Simulation summary

AgCu (P4/mmm) by mBEEF => near-Fermi-level density of states (DOS, window half-width ≈ 0.2 eV) 0.286 states/eV per atom, average electron speed at the Fermi level 10.48 10⁵ m/s
UCoP2 (P4/nmm), +3% uniaxial strain along [001], other dimensions held by r2SCAN => near-Fermi-level density of states (DOS, window half-width ≈ 0.2 eV) 0.663 states/eV per atom, near-E$_{F}$ spin polarization 59.40 %, highest spin magnetic moment among all atomic sites 2.150 Bohr magnetons
IrAl2 (Fm-3m) by SCAN => near-Fermi-level density of states (DOS, window half-width ≈ 0.2 eV) 0.397 states/eV per atom, average electron speed at the Fermi level 8.861 10⁵ m/s
Zr$_{2}$MoGe$_{2}$Si$_{4}$ (C2), under an applied pressure of 6 GPa by LDA => near-Fermi-level density of states (DOS, window half-width ≈ 0.2 eV) 0.256 states/eV per atom
Zr$_{5}$NbC$_{2}$As$_{2}$ (Amm2) by PBEsol (remark: doubtful) => near-Fermi-level density of states (DOS, window half-width ≈ 0.2 eV) 0.362 states/eV per atom
CuZnO$_{2}$ (Pmmn) by PBEsol => near-Fermi-level density of states (DOS, window half-width ≈ 0.2 eV) 0.719 states/eV per atom
Ca$_{2}$Sn$_{4}$BiSb$_{3}$ (Pm) by BLYP => near-Fermi-level density of states (DOS, window half-width ≈ 0.2 eV) 0.376 states/eV per atom
Hf3TiFe2 (Amm2) by PBEsol => near-Fermi-level density of states (DOS, window half-width ≈ 0.2 eV) 1.193 states/eV per atom, near-E$_{F}$ spin polarization -7.50 %, highest spin magnetic moment among all atomic sites 0.380 Bohr magnetons
ordered NbPd$_{2}$In$_{0.5}$Ga$_{0.5}$ (Pmmm), +4.5% shear, axes [001] and [100] by PBEsol => near-Fermi-level density of states (DOS, window half-width ≈ 0.2 eV) 0.641 states/eV per atom, elastic strain energy 9.429 meV per atom, shear stress σ$_{s}$ 4.224 GPa
LiTiZr2O6 (I4/m) by r2SCAN => near-Fermi-level density of states (DOS, window half-width ≈ 0.2 eV) 0.283 states/eV per atom
iron(III) telluride (R$\bar{3}$) by PBEsol => near-Fermi-level density of states (DOS, window half-width ≈ 0.2 eV) 0.915 states/eV per atom, near-E$_{F}$ spin polarization -14.96 %, highest spin magnetic moment among all atomic sites 2.131 Bohr magnetons
Ti$_{2}$Ta$_{2}$Nb$_{2}$C$_{3}$ (C2/m), uniaxial strain ∥ [100]: +1.5% by LDA => near-Fermi-level density of states (DOS, window half-width ≈ 0.2 eV) 0.668 states/eV per atom
MnCo$_{3}$ (P6$_{3}$/mmc), (0001) in-plane biaxial strain of -2% by BEEF-vdW => near-Fermi-level density of states (DOS, window half-width ≈ 0.2 eV) 1.535 states/eV per atom, near-E$_{F}$ spin polarization 48.15 %, highest spin magnetic moment among all atomic sites 1.396 Bohr magnetons [lab value: unstrained Co0.75Mn0.25 (alloy, Fm-3m): ordered moment 0.6 μB (for Co, average moment)]
beta-dichromium nitride (P$\bar{3}$1m) by LDA => near-Fermi-level density of states (DOS, window half-width ≈ 0.2 eV) 1.040 states/eV per atom
Au$_{5}$Al$_{3}$ (Cmmm), fixed Pt$_{5}$Al$_{3}$ cell by PBEsol => near-Fermi-level density of states (DOS, window half-width ≈ 0.2 eV) 0.248 states/eV per atom
CN (P$\bar{6}$m2) by MS-PBEl => near-Fermi-level density of states (DOS, window half-width ≈ 0.2 eV) 0.167 states/eV per atom, average electron speed at the Fermi level 12.50 10⁵ m/s, energy per atom referenced to the Pnnm structure 3046 meV per atom
B2 IrAl (Pm$\bar{3}$m), uniaxial strain ∥ [001]: +1.5% by HSE06 (remark: doubtful: the average over energy may be far from the value at the Fermi level itself, and can even change the other way) => near-Fermi-level density of states (DOS, window half-width ≈ 0.2 eV) 0.164 states/eV per atom
UAsTe (P4/nmm), (001) in-plane biaxial strain of +1.5% by HISS => near-Fermi-level density of states (DOS, window half-width ≈ 0.2 eV) 0.233 states/eV per atom, near-E$_{F}$ spin polarization 18.22 %, highest spin magnetic moment among all atomic sites 2.004 Bohr magnetons, elastic strain energy 4.647 meV per atom, ⟨σ$_{∥}$⟩ (tension positive) 1.998 GPa [lab value: unstrained UAsTe (I4/mmm): ordered moment 1.29 μB (for U, neutron diffraction)]
Ni$_{4}$PdAl$_{3}$ (P4/mmm) by r2SCAN => near-Fermi-level density of states (DOS, window half-width ≈ 0.2 eV) 0.448 states/eV per atom
Hf$_{2}$Co$_{6}$C (Fm$\bar{3}$m), NM calculation by HLE17 => near-Fermi-level density of states (DOS, window half-width ≈ 0.2 eV) 1.055 states/eV per atom
Tl2LiMnH6 (P-3m1), on the lattice of Cs2LiMnH6 by LDA => near-Fermi-level density of states (DOS, window half-width ≈ 0.2 eV) 0.384 states/eV per atom, near-E$_{F}$ spin polarization -88.16 %, highest spin magnetic moment among all atomic sites 1.771 Bohr magnetons, local orbital moment on the most magnetic species 0.011 Bohr magnetons
VPd$_{6}$In (P4/mmm) by r2SCAN+SOC => near-Fermi-level density of states (DOS, window half-width ≈ 0.2 eV) 0.603 states/eV per atom, highest spin magnetic moment among all atomic sites 1.463 Bohr magnetons, maximum absolute m$_{orb}$ over all atomic sites 0.028 Bohr magnetons
Sr$_{2}$Fe$_{4}$GeP$_{3}$ (Amm2) by PBEsol => near-Fermi-level density of states (DOS, window half-width ≈ 0.2 eV) 0.535 states/eV per atom
La$_{2}$PdCuO$_{6}$ (R$\bar{3}$), (0001) in-plane biaxial strain of +1% by mBEEF => near-Fermi-level density of states (DOS, window half-width ≈ 0.2 eV) 0.449 states/eV per atom, elastic strain energy 1.713 meV per atom, ⟨σ$_{∥}$⟩ (tension positive) 2.807 GPa